First-principles data

r2SCAN predicts that hexagonal Sc2TiO (P63/mmc, No. 194) (+1% (0001) biaxial strain) has a lattice constant a of 3.160 Å, a lattice constant c of 15.07 Å, a density of 3.917 g/cm³, a mean distance to the nearest neighbour of 2.458 Å, a shortest distance from O to its first shell of neighbours of 2.265 Å and a longest distance from O to its first shell of neighbours of 2.265 Å.
PBEsol predicts that monoclinic ZnCdGe2P2As2 (C2, No. 5) (+1.5% shear, axes [010] and [100]) has a mean electron mass of 0.04 m_e.
r2SCAN gives monoclinic Ba3Bi2P4 (C2/c, No. 15) a theoretical band gap of 0.57 eV.
sX-LDA predicts that orthorhombic C12H8O4S4 (C2221, No. 20) has a theoretical band gap of 1.96 eV.
PBEsol gives LaLuSb2 (P4/mmm) an energy of formation of -1.07 eV/atom.
GFN1-xTB (tight binding) predicts that orthorhombic SnGe (Amm2, No. 38) (uniaxial [100] strain of -1%) has an energy relative to the unstrained cell of 0.746 meV/atom and a uniaxial stress, positive in tension of -1.183 GPa.
PET-OMat-S (machine-learned potential) gives orthorhombic K2PbI4 (Imma, No. 74) a shear modulus (Hill average) of 6.65 GPa, a Young's modulus (Hill average) of 17.06 GPa, a Poisson's ratio (Hill average) of 0.282, a longitudinal speed of sound in a polycrystal of 2.288 km/s, a transverse speed of sound in a polycrystal of 1.260 km/s and an elastic Debye temperature of 117.7 K.
rVV10 gives monoclinic ScOBr (C2/m, No. 12) (keeping the ScOI lattice) (remark: doubtful) a hole mass (harmonic mean over directions) of 1.358 m_e.
GLLB-SC predicts that Ag3PS4 (Pmn21) (-2.4% uniaxial strain along [010]) has a mean electron mass of 0.23 m_e.
BEEF-vdW predicts that orthorhombic LaYIr2Zn (Pmmn, No. 59) (under 4.5 GPa pressure) has a theoretical band gap of 0.00 eV.
MACE-MPA-0 (machine-learned potential) gives cubic FeAu7 (Fm-3m, No. 225) a volume of 17.6 Å³/atom.
PET-OMat-S (machine-learned potential) gives tetragonal Mg5NiIn (P4/mmm, No. 123) (+1.5% (001) biaxial strain) an energy relative to the unstrained cell of 1.854 meV/atom and a mean in-plane stress, positive in tension of 0.935 GPa.
vdW-DF2 predicts that tetragonal HfCd (P4/nmm, No. 129) has an elastic constant C13 of 42.19 GPa, an elastic constant C33 of 75.17 GPa, an elastic constant C44 of 20.46 GPa, a Poisson's ratio (Hill average) of 0.335, a longitudinal speed of sound in a polycrystal of 2.965 km/s and a transverse speed of sound in a polycrystal of 1.476 km/s.
r2SCAN predicts that Cd3SbBr3 (Pm-3m) (-1.2% biaxial strain in the (111) plane) has a volume of 28.2 Å³/atom.
MACE-MPA-0 (machine-learned potential) gives tetragonal TiV5Cr2 (I4/mmm, No. 139) (remark: without LO-TO splitting) a top optical phonon of 293 cm-1.
HSE06 gives alpha-NiMoO4 (+0.8% (001) biaxial strain) a volume of 12.4 Å³/atom.
MACE-MPA-0+D3(BJ) (machine-learned potential) predicts that CaAl2ZrO6 (R3) has a bulk modulus of 155 GPa.
r2SCAN gives C14 Laves phase URe2 (uniaxial [0001] strain of +2%) a density of states within about 0.4 eV of the Fermi level of 1.642 states/eV per atom and a uniaxial stress, positive in tension of 3.358 GPa.
r2SCAN predicts that trigonal Pb6SSe4Te (P3m1, No. 156) has a volume of 29.8 Å³/atom.
r2SCAN predicts that triclinic CaNbVO6 (P-1, No. 2) (P-1 ordered phase, 33% dissimilar pairs) has an energy of formation of -3.00 eV/atom.
r²SCAN+D3(BJ) predicts that trigonal SnPt2S2Se4 (P-3m1, No. 164) has an energy of formation of -0.49 eV/atom.
HISS+SOC predicts that cubic AgAl (P213, No. 198) has a theoretical band gap of 0.00 eV.
PBEsol predicts that NbMn2Ga (Fm-3m) has an elastic constant C12 of 170.5 GPa, an elastic constant C44 of 127.8 GPa, a largest spin moment on one atom of 1.172 μB, a Poisson's ratio (Hill average) of 0.301, a longitudinal speed of sound in a polycrystal of 6.312 km/s and a transverse speed of sound in a polycrystal of 3.370 km/s.
In experiments on CaV2O4 (monoclinic distorted CaFe2O4-type, P21/c), the ordered moment is 1.01 μB (single crystal, for V, 6 K, single-crystal neutron diffraction). HSE06 predicts that CaV2O4 (Fd-3m) has a largest spin moment on one atom of 1.879 μB.
GAM predicts that monoclinic Cd2Si2PAs3 (C2, No. 5) (P1 ordered phase, 67% dissimilar pairs) (remark: doubtful: it includes the strain energy of another functional's geometry) has an energy relative to the C2 order of -0.032 meV/atom.
PET-OMAD-S (machine-learned potential) gives triclinic Na2MgZrSeS3 (P1, No. 1) an energy of formation of -1.43 eV/atom.
r²SCAN+rVV10 gives rhombohedral IrNi2AgO6 (R3, No. 146) (remark: doubtful) an energy of formation of -0.80 eV/atom.
rSCAN gives orthorhombic WMoPt2 (Cmmm, No. 65) a volume of 15.3 Å³/atom.
optB88-vdW predicts that monoclinic La8Sb3As2S3 (C2/m, No. 12) (uniaxial strain ∥ [001]: +1%, transverse dimensions constant) has a density of states within about 0.4 eV of the Fermi level of 0.405 states/eV per atom.
PBEsol gives MnRh2SeO8 (P2/m) a density of states within about 0.4 eV of the Fermi level of 0.465 states/eV per atom, a spin polarisation near the Fermi level of 19.95 % and a largest spin moment on one atom of 2.259 μB.
PET-OMat-S (machine-learned potential) predicts that trigonal Si3GeSn2 (P3m1, No. 156) ((0001) plane strained biaxially by -3%, remaining dimensions unchanged) has an energy relative to the unstrained cell of 19.83 meV/atom and a mean in-plane stress, positive in tension of -4.349 GPa.
TASK gives S (C2/c) (at 8 GPa) a theoretical smallest direct gap of 2.385 eV.